Q: What does DFT-PBEsol give for InGa5As6 (Pmm2)?
A: The mean atomic volume is 23.5 Å³/atom.

Q: What does DFT-PBE give for tetragonal ordered Ta0.25Nb0.75Co2 (P-4m2) ((001) plane strained biaxially by -2%)?
A: The DOS within ~0.4 eV of E_F is 1.399 states/eV per atom, the elastic strain energy is 11.41 meV/atom and the mean in-plane stress σ_∥ (positive = tensile) is -8.380 GPa.

Task: estimate the PET-OMat-S (machine-learned potential) result for Li2AgSn (Fm-3m).
Answer: isotropic shear modulus μ (Hill approximation) 17.81 GPa, VRH Young's modulus 46.76 GPa, elastic stiffness coefficient c11 47.91 GPa, elastic stiffness coefficient c12 38.39 GPa, elastic stiffness coefficient c44 39.40 GPa and Voigt-Reuss-Hill Poisson ratio ν_VRH 0.312

Measurements on unstrained AuTi3 (Pm-3n) find a volume of 16.54 Å³/atom (diffraction).
Task: estimate the DFT (LDA) result for A15 AuTi3 ((001) plane strained biaxially by +2%).
Answer: mean atomic volume 16.0 Å³/atom

Q: What does DFT-PBEsol give for CdMgSe2 (P3m1)?
A: The crystal density is 4.497 g/cm3, the mean distance to the closest neighbouring atom is 2.592 angstrom, the length of lattice vector a is 4.265 angstrom, the length of lattice vector c is 6.906 angstrom and the avg. NN distance at the Mg site (4 neighbors) is 2.579 angstrom.

Task: estimate the DFT-PBE result for rhombohedral ordered CdSe0.25Te0.75 (R3m) (at p = 2 GPa).
Answer: theoretical E_gap 0.35 eV

Experimentally, YLiO2 (P21/c) has a volume of 12.87 Å³/atom (diffraction).
Task: estimate the PET-OMat-S (machine-learned potential) result for monoclinic YLiO2.
Answer: mean atomic volume 13.2 Å³/atom

Q: What does PBEsol+D3(BJ)+SOC give for InGaAlSb3 (P3m1)?
A: The theoretical E_gap is 0.00 eV.

Task: estimate the HSEsol result for a nanosheet of Cd2PCl (+2.4% in-plane uniaxial strain perpendicular to the shortest lattice vector, other dimensions fixed).
Answer: theoretical E_gap 0.68 eV

Q: What does DFT-PBEsol give for monoclinic ordered Si0.5Sn0.5 (Cm)?
A: The DOS within ~0.2 eV of E_F is 0.075 states/eV per atom.

Q: What does B3LYP give for monoclinic VCa2N3 (C2/c)?
A: The theoretical minimum direct band gap is 3.319 eV.

Q: What does PET-OMat-S (machine-learned potential) give for rhombohedral Al5InN6 (R3)?
A: The E_f is -1.18 eV per atom.

Q: What does PET-OMAD-S (machine-learned potential) give for CsLaS2 (R-3m) (+3% biaxial strain in the (0001) plane, other dimensions held) (remark: without LO-TO splitting)?
A: The highest optical phonon frequency at Γ is 199 1/cm.

Task: estimate the SevenNet-l3i5 (machine-learned potential) result for Hf3Mo2CrN6 (P3m1) (remark: not the ground state).
Answer: mean atomic volume 10.8 Å³/atom

Q: What does MACE-MPA-0 (machine-learned potential) give for trigonal HgCd5Te6 (P-3m1)?
A: The E_f is -0.27 eV per atom.

Q: What does DFT-PBE give for orthorhombic ordered W0.5Mo0.5CoAl2 (Pmm2) (remark: not the ground state)?
A: The largest Co–ligand distance in the first coordination shell is 2.943 angstrom.